{"compound": "AuI2In", "space_group": "C2/m", "system": "ε_[100] = -1%, uniaxial", "method": "B1WC", "calculated E_gap [eV]": 1.1}
{"compound": "S2Te2TiW", "space_group": "P-6m2", "system": "ε_[11-20] = -2%, uniaxial", "method": "rVV10", "calculated E_gap [eV]": 0.0}
{"compound": "Ga5InP3Sb3", "space_group": "P3m1", "system": "-3% (11-20) biaxial strain, out-of-plane dimension fixed", "method": "r2SCAN+D3(BJ)", "calculated E_gap [eV]": 0.0}
{"compound": "L12 AgPd3", "system": "under biaxial strain of -2.25% in the (001) plane", "method": "MN12-SX", "calculated E_gap [eV]": 0.0}
{"compound": "TaVCSi", "space_group": "P-3m1", "method": "HISS", "calculated E_gap [eV]": 0.0}
{"compound": "CdO6PbTe", "space_group": "P312", "system": "keeping the CdSnTeO6 lattice", "method": "DFT-HSE06", "calculated E_gap [eV]": 2.6}
{"compound": "Nb2P4TaW", "space_group": "Pmm2", "method": "DFT-r2SCAN", "calculated E_gap [eV]": 0.0}
{"compound": "ordered In2S2Te0.5Se0.5", "space_group": "Imm2", "system": "applied [010]–[001] shear of +4.5%", "method": "DFT-HSE06", "calculated E_gap [eV]": 2.4}
{"compound": "Al5AsN3P", "space_group": "Imm2", "method": "DFT-HSE06", "calculated E_gap [eV]": 0.5}
{"compound": "ordered MgScMo0.5W0.5O4", "space_group": "C2/m", "system": "ε_[010] = +0.75%, uniaxial", "method": "DFT-HSE06", "remark": "not the ground state", "calculated E_gap [eV]": 1.8}
{"compound": "CoCu2In", "space_group": "P4/mmm", "system": "keeping the PdCu2In lattice", "method": "DFT-PBEsol", "calculated E_gap [eV]": 0.0}
{"compound": "bismuth sodium titanate", "space_group": "Imm2", "method": "sX-LDA", "calculated E_gap [eV]": 3.7, "experimental value": "NaBiTi2O6 (alloy, R3c): band gap = 3.26 eV (diffuse reflectance)"}